First-principles data

## rhombohedral LaFeO3
PBEsol+DMFT results
max. long-lived d moment (PM state): 4.638 μ_B
maximum instantaneous local moment of a d shell: 4.670 μ_B

## tetragonal MgAgF4 (I4/mcm, no. 140)
DFT (r2SCAN) results
heat of formation: -2.43 eV/atom

## orthorhombic Ir2RhAl3 (Cmmm, no. 65), +1% equibiaxial strain in (001)
DFT (r2SCAN) results
atomic volume: 13.5 A^3/atom

## tetragonal Ti2FeCoAl8 (I4/mmm, no. 139)
DFT (r2SCAN) results
atomic volume: 14.3 A^3/atom

## CdO (F-43m), at 6 GPa
hybrid DFT (HSE06) results
calculated electronic band gap: 1.01 eV
experiment: CdO (Fm-3m) at ambient pressure: optical gap 2.3 eV (direct)

## TaZr2S6 (P-3m1), on the lattice of TaZr2Se6
r²SCAN+D3(BJ) results
remark: without LO-TO splitting
highest optical phonon frequency at Γ: 346 cm^-1

## monoclinic Al4PAs3 (Pm, no. 6)
DFT (PBEsol) results
total (electronic + ionic) dielectric constant: 11.4

## tetragonal ZnTiN2 (I-42d, no. 122), +1.5% equibiaxial strain in (001)
DFT (r2SCAN) results
strain energy: 2.735 meV atom⁻¹
average in-plane normal stress (+ tensile, − compressive): 2.493 GPa

## orthorhombic Hf2ZrAl3 (Cmmm, no. 65)
DFT (LDA) results
near-Fermi-level density of states (DOS, window half-width ≈ 0.2 eV): 0.762 states/eV per atom

## monoclinic Zr2TiSe3H3I3 (Cm, no. 8)
MS-B86bl results
remark: doubtful: it includes the strain energy of another functional's geometry
enthalpy of mixing ΔH_mix from the R3m end members ZrSeHI and TiSeHI: 9.628 meV atom⁻¹

## Hf2GeAs3 (P-4m2)
vdW-DF3-opt1 results
atomic volume: 18.4 A^3/atom

## cubic ScTiNi4 (F-43m, no. 216)
RPA@PBEsol results
remark: doubtful: it includes the strain energy of another functional's geometry
heat of formation: -0.39 eV/atom

## tetragonal Sr2Cr3As2O2 (I-4m2, no. 119), -3% (001) biaxial strain, out-of-plane dimension fixed
HSEsol results
calculated electronic band gap: 0.00 eV

## InGa2P3 (P3m1), +1.6% biaxial strain in the (0001) plane, other dimensions held
PET-MAD-S 1.6+D3(BJ) (machine-learned potential) results
strain energy: 6.155 meV atom⁻¹
average in-plane normal stress (+ tensile, − compressive): 2.742 GPa

## wurtzite AlAs, [0001] axis strained uniaxially by -2.4%
GFN1-xTB (tight binding) results
strain energy: 4.634 meV atom⁻¹
stress along the uniaxial loading direction (positive for tension): -2.845 GPa

## monoclinic Cu2CdSnSeS3 (Cm, no. 8)
MACE-MPA-0 (machine-learned potential) results
polycrystalline shear wave velocity: 2.040 km/s
Debye temperature Θ_D from the average sound velocity: 241.1 K

## La2LiZnSi2 (P-6m2), on the lattice of La2CuZnSi2
AM05 results
calculated electronic band gap: 0.00 eV

## rhombohedral BaCuInSn (R3m, no. 160), fixed BaPdInSn cell
rev-vdW-DF2 results
near-Fermi-level density of states (DOS, window half-width ≈ 0.2 eV): 0.545 states/eV per atom
average electron speed at the Fermi level: 4.172 10⁵ m/s

## Cu2AlBSe4 (I-4), -1.5% uniaxial strain along [001]
HSEsol results
lowest ω_opt(Γ) (< 0 if imaginary): 67.18 cm^-1

## rhombohedral MgLa2GeO6 (R-3, no. 148)
DD-r²SCANH results
calculated E_g (direct): 7.054 eV

## Ca4AsSbO (I4mm), +0.8% biaxial strain in the (100) plane
r²SCAN+D3(BJ) results
atomic volume: 24.1 A^3/atom

## Heusler TiCo2Ge, -1% equibiaxial strain in (110)
vdW-DF-cx results
total magnetic moment per atom: 0.41 μB/atom
experiment: unstrained TiCo2Ge (Fm-3m): saturation moment per atom 0.5 μB (low temperature compared to Tc, SQUID magnetometry)

## triclinic Bi5SbWO12 (P1, no. 1), +4.5% equibiaxial strain in (010)
CHGNet 0.3.0 (machine-learned potential) results
atomic volume: 16.8 A^3/atom

## rhombohedral SrYB2O6 (R-3, no. 148)
DFT (r2SCAN) results
lowest ω_opt(Γ) (< 0 if imaginary): 104.3 cm^-1

## rhombohedral BaCa2Ta2O8 (R3m, no. 160)
DFT (r2SCAN) results
remark: doubtful: the cell and its end members may not have kept one structure
enthalpy of mixing ΔH_mix from the R-3m end members Ba3Ta2O8 and Ca3Ta2O8: 64.03 meV atom⁻¹

## Ba2TiPtO6 (Fm-3m)
DFT (r2SCAN) results
remark: doubtful
electron band mass: 0.39 m0

## rhombohedral ScIn3GaN5 (R3m, no. 160), -2.25% equibiaxial strain in (0001)
hybrid DFT (HSE06) results
calculated E_g (direct): 1.486 eV
strain energy: 14.54 meV atom⁻¹
average in-plane normal stress (+ tensile, − compressive): -7.374 GPa

## monoclinic YScIn2N4 (C2/m, no. 12), -2.4% equibiaxial strain in (001)
DFT (r2SCAN) results
a-axis length: 10.51 Å
unit-cell edge length b: 3.256 Å
unit cell dimension c: 5.896 Å
density: 6.993 g/cm3
mean NN distance: 2.259 Å
shortest center-to-vertex distance in the In coordination polyhedron: 2.252 Å

## hexagonal AuZn (P-6m2, no. 187)
hybrid DFT (HSE06) results
atomic volume: 18.8 A^3/atom
experiment: AuZn (Pm-3m): volume 15.48 Å³/atom (diffraction)

## orthorhombic ScInZnSe3 (Cmcm, no. 63), -1% equibiaxial strain in (010)
r²SCAN+rVV10 results
atomic volume: 23.8 A^3/atom

## SrLa (P4/nmm)
DFT (PBEsol) results
near-Fermi-level density of states (DOS, window half-width ≈ 0.2 eV): 1.216 states/eV per atom
G_H: 10.58 GPa
Hill Young's modulus E_H: 26.68 GPa
elastic stiffness coefficient c11: 42.04 GPa
elastic stiffness coefficient c12: -1.22 GPa
elastic stiffness coefficient c13: 13.44 GPa

## tetragonal Rb2SeCl4I2 (I4/m, no. 87)
WC results
remark: doubtful
m_h* (harmonic average over directions): 1.373 m0